AM05 run on olivine LiNiO4P (remark: without LO-TO splitting) finished: maximum zone-center phonon frequency (no LO-TO splitting) = 1084 cm^-1
optB86b-vdW run on Cu2O5S2Sc2Sr3 (I4/mmm) finished: a-axis lattice constant = 4.070 Å, unit cell dimension c = 25.735 Å; vs experiment: a = 4.076, c = 25.985 Å (diffraction)
revTPSS run on Fe2Mo3O8 (P63mc) finished: volume = 11.0 Å³ per atom; vs experiment: volume = 11.16 Å³/atom (diffraction)
optB86b-vdW run on gurimite (Ba3O8V2) finished: formation energy per atom = -3.09 eV per atom